DFT results

manganese mononitride (I4/mmm), under biaxial strain of +1% in the (001) plane / HSE12 / maximum local spin moment 3.634 μB; vs measured: unstrained MnN (θ, tetragonally distorted rocksalt, I4/mmm): ordered moment 3.3 μB (for Mn, 298 K, neutron powder diffraction)
Ca3Ni2O6 (R-3c) / r2SCAN meta-GGA / maximum local spin moment 1.621 μB
La$_2$CuN$_3$ (Immm) / HSE06 hybrid DFT / maximum local spin moment 0.118 μB
Co$_5$TlF$_{12}$ (Cmmm) / r2SCAN meta-GGA / maximum local spin moment 2.770 μB
FeZn$_6$ (Fm-3m), under biaxial strain of +1% in the (111) plane / r2SCAN meta-GGA (remark: doubtful) / maximum local spin moment 2.145 μB
trirutile Ta$_2$VO$_6$ / DFT-LDA (remark: not the ground state) / maximum local spin moment 2.232 μB
triclinic Sr2ScRuO6 (#2), on the lattice of Sr2LaRuO6 / WC / maximum local spin moment 1.645 μB; vs measured: unstrained Sr2ScRuO6 (P21/c): ordered moment 1.97 μB (for Ru, 3 K, neutron powder diffraction)
HfVO$_4$ (C2/m), under biaxial strain of +0.8% in the (001) plane / DFT (PBEsol) / maximum local spin moment 0.967 μB / energy difference ΔE with respect to the unstrained lattice 1.420 meV per atom / half-trace of the in-plane stress tensor (compression negative) 2.505 GPa
NiRhF$_6$ (R-3) / r2SCAN meta-GGA / maximum local spin moment 1.788 μB
Mg$_2$MnCl$_6$ (C2/m), antiferromagnetic order between adjacent (110) planes / DFT-LDA / maximum local spin moment 4.554 μB
C$_4$H$_{12}$Br$_4$FeP (F-43m), under biaxial strain of -1% in the (001) plane / r2SCAN+D3(BJ) / maximum local spin moment 3.858 μB / energy difference ΔE with respect to the unstrained lattice 0.170 meV per atom / half-trace of the in-plane stress tensor (compression negative) -0.184 GPa
C$_{18}$H$_{19}$Cl$_2$FeN$_6$O$_3$S$_2$ (Cc) / LDA+U / maximum local spin moment 4.154 μB
TlFeCl6 (R-3), spins parallel / r2SCAN meta-GGA / maximum local spin moment 3.946 μB
Co$_2$PtNi (Amm2), under biaxial strain of -4.5% in the (100) plane / SOGGA / maximum local spin moment 1.726 μB
NbMnFeGa (P-43m), on the lattice of VMnFeGa / HSE06 hybrid DFT (remark: doubtful: the cells may be in different spin or electronic states, so their differences needn't come from the stated change) / maximum local spin moment 3.388 μB
dimanganese nitride (P-31m), parallel spins / PBEsol+SOC / maximum local spin moment 1.815 μB / maximum on-site orbital magnetic moment (absolute value) 0.012 μB; vs measured: Mn2N (ξ-Fe2N type, Pbcn): ordered moment 1.4 μB (for Mn, 230 K, neutron diffraction)